Computed values

Within hybrid DFT (HSE06), TaNi6Cd [P4/mmm] is found to have an average volume per atom of 12.2 A^3/atom.
Within LAK, Mg3Sc2Ru [P4/mmm] is found to have an average volume per atom of 21.2 A^3/atom.
Within DFT (r2SCAN), rhombohedral Ga<sub>5</sub>As<sub>4</sub>Sb [R3m] is found to have an average volume per atom of 23.9 A^3/atom.
Within WC, orthorhombic KNa<sub>2</sub>ZnH<sub>5</sub> [Immm] (-0.5% biaxial strain parallel to (001)) is found to have an average volume per atom of 12.8 A^3/atom.
In experiments on TaS2 (Fmm2), the volume is 35.06 Å³/atom (diffraction). 1T-TaS<sub>2</sub> was studied in SCAN+rVV10, where its average volume per atom equals 19.2 A^3/atom.
Within DFT (r2SCAN), rhombohedral Mg<sub>4</sub>SSe<sub>3</sub> [R3m] is found to have an average volume per atom of 25.4 A^3/atom.
orthorhombic Ag<sub>2</sub>GeS<sub>2</sub>Te [Cmc2<sub>1</sub>] was studied in PET-OMat-S (machine-learned potential), where its average volume per atom equals 25.8 A^3/atom.
cubic BaSrAuBi [F-43m] was studied in r2SCAN+rVV10, where its average volume per atom equals 33.4 A^3/atom.
orthorhombic Al<sub>2</sub>PAs [Pmc2<sub>1</sub>] was studied in DFT (PBEsol), where its average volume per atom equals 21.7 A^3/atom.
matlockite-type CeOBr was studied in DFT (r2SCAN), where its average volume per atom equals 21.7 A^3/atom.
As measured, H4NF (P63mc) has a volume of 10.17 Å³/atom (diffraction). Within DFT (r2SCAN), wurtzite H<sub>4</sub>NF is found to have an average volume per atom of 10.0 A^3/atom.
When unstrained NaGaO2 (Pna21) is measured, the volume is 13.12 Å³/atom (diffraction). rhombohedral NaGaO<sub>2</sub> [R-3m] (+3% biaxial strain parallel to (0001)) was studied in r2SCAN+rVV10, where its average volume per atom equals 10.6 A^3/atom.
orthorhombic V<sub>3</sub>Cu [Cmmm] (P = 5 GPa) was studied in PET-OMat-S (machine-learned potential), where its average volume per atom equals 12.7 A^3/atom.
Within DFT (r2SCAN), rhombohedral In<sub>5</sub>AlP<sub>2</sub>As<sub>4</sub> [R3] is found to have an average volume per atom of 26.5 A^3/atom.
cubic Sc<sub>3</sub>GaN [Pm-3m] was studied in HISS+SOC, where its average volume per atom equals 16.5 A^3/atom.
In experiments on YTaO4 (P2/c), the volume is 12.25 Å³/atom (diffraction). Within r2SCAN+SOC, M-YTaO<sub>4</sub> is found to have an average volume per atom of 12.3 A^3/atom.